Simulation summary

Task: estimate the DFT-PBE result for GeHf5N8 in Pm, #6.
Answer: volume per atom 16 Å^3/atom

Q: What does MACE-MPA-0 (machine-learned potential) give for NbMn in R-3m?
A: The volume per atom is 15 Å^3/atom.

Task: estimate the SevenNet-l3i5 (machine-learned potential) result for Ba2F2ClI in P4mm, #99.
Answer: volume per atom 28 Å^3/atom

Q: What does MACE-MPA-0 (machine-learned potential) give for L10 NiFe in P4/mmm?
A: The volume per atom is 11 Å^3/atom.
In experiments on it, the volume is 11.49 Å³/atom (diffraction).